First-principles data

RbBi2F7 in C2/m by r²SCAN+rVV10 → volume per atom 14.6 Å³/atom
BiOF in Cccm by HSE06 → calculated minimum vertical gap between the valence and conduction bands 4.49 eV, D_calc 3.71 g/cm3; vs lab value: BiOF (P4/nmm): band gap = 3.64 eV (optical gap); BiOF (zavaritskite, P4/nmm): density = 9.21 g/cm³ (from X-ray cell)
BaY2NiO5 in Immm by r2SCAN → D_calc 6.15 g/cm3, energy above the lowest-energy combination of other phases 12 meV atom⁻¹, energy of cohesion 6.29 eV per atom
NaMgN in P63/mmc by HSE06 → calculated energy gap 1.12 eV